Calculated properties

Calculations on AsFI2 in Cm with LDA (remark: doubtful) yield a volume of 28.5 Å^3/atom.
Calculations on Zr3VC2P2 in #164 with PET-MAD-S 1.6 (machine-learned potential) yield a volume of 14.5 Å^3/atom.
Calculations on Ta2Ti2Cu3 in #156 with r2SCAN yield a volume of 14.7 Å^3/atom.
Calculations on Sn2C11Si in #160 with r2SCAN yield a volume of 9.0 Å^3/atom.
Calculations on In3AlP3As in #156 (-1.5% (0001) biaxial strain) with PET-MAD-S 1.6+D3(BJ) (machine-learned potential) yield a volume of 24.1 Å^3/atom.
Calculations on Al3B4Sb5As2 in #44 with r2SCAN yield a volume of 21.1 Å^3/atom.
Calculations on FeRh4Si2 in #166 with PET-OMat-S (machine-learned potential) yield a volume of 13.9 Å^3/atom.
With r2SCAN, we obtain for VCuZn2 in #123 (remark: not the ground state; doubtful) a volume of 13.6 Å^3/atom.
Calculations on PbSn2Mg2Te5 in #107 with r2SCAN yield a volume of 30.8 Å^3/atom.
With PBEsol, we obtain for Ta3Co7MoAl in #156 a volume of 12.5 Å^3/atom.
With optPBE-vdW, we obtain for Mn4Ir3PtSn4 in #215 (parallel spin configuration) a volume of 19.8 Å^3/atom.
Calculations on Ta2TiSiC4 in #156 (ordering with P3m1 symmetry, 10% of pairs unlike) with PBEsol yield a volume of 12.7 Å^3/atom.
Calculations on Ga2Al2N3P in #8 (+1% uniaxial strain parallel to [001]) with PET-OMat-S (machine-learned potential) yield a volume of 13.4 Å^3/atom.
With SevenNet-0 (machine-learned potential), we obtain for MgMnRu2 in #166 a volume of 14.0 Å^3/atom.
Calculations on AlBSb2 in #160 with PBEsol yield a volume of 23.3 Å^3/atom.
Calculations on Lu3GeS2 in #15 with MACE-MPA-0 (machine-learned potential) yield a volume of 21.1 Å^3/atom.
Calculations on Ca2Pd3O5 in #65 (at 15 GPa) with PET-MAD-S 1.6 (machine-learned potential) yield a volume of 11.3 Å^3/atom.
With r2SCAN, we obtain for B2 AuY in #221 a volume of 23.0 Å^3/atom. Experiment gives it a volume of 22.54 Å³/atom (diffraction).
Calculations on ordered Sn0.5Ge0.5 in #216 with AM05 yield a volume of 28.9 Å^3/atom.
With PBEsol, we obtain for RbKH2I4 in #97 (ordering with I422 symmetry, 100% of pairs unlike) a volume of 35.2 Å^3/atom.
With r2SCAN, we obtain for Fe2P2O7 in #12 (+1% uniaxial strain parallel to [010]) a volume of 11.0 Å^3/atom. Measurements on unstrained Fe2P2O7 (P21/c) find a volume of 10.37 Å³/atom (296 K, diffraction).
Calculations on SrMnP in P4/nmm with r2SCAN (remark: doubtful) yield a volume of 22.6 Å^3/atom.
Calculations on Sc5Ag4Zn in #123 (-4.5% uniaxial strain parallel to [110]) with r2SCAN yield a volume of 19.3 Å^3/atom.
With r2SCAN, we obtain for BaMgAgGa in #160 a volume of 28.4 Å^3/atom.
Calculations on BaTa2S6 in C2/m with PBEsol yield a volume of 26.3 Å^3/atom.
Calculations on Ba2Ga3Al4Ge in P-4m2 (+3% biaxial strain in the (001) plane) with r2SCAN+SOC yield a volume of 23.7 Å^3/atom.
With r2SCAN+rVV10, we obtain for InCrGaF6 in #5 a volume of 16.1 Å^3/atom.
Calculations on BaCuTeO6 in #149 with MACE-MPA-0 (machine-learned potential) yield a volume of 15.3 Å^3/atom.
With PBEsol, we obtain for Pd6AuCu in #123 (+1.2% uniaxial strain parallel to [001]) a volume of 14.5 Å^3/atom.
Calculations on cubic SrMn7O12 (-3% (001) biaxial strain) with PBEsol yield a volume of 9.6 Å^3/atom.
Calculations on Ta4IrCu3 in #47 with SevenNet-0 (machine-learned potential) yield a volume of 15.3 Å^3/atom.
With PET-OMat-S+D3(BJ) (machine-learned potential), we obtain for C3H6N8 in P-1 (at 3 GPa) a volume of 7.7 Å^3/atom. In experiments on C3H6N8 (P-1) at ambient pressure, the volume is 8.57 Å³/atom (150 K, diffraction).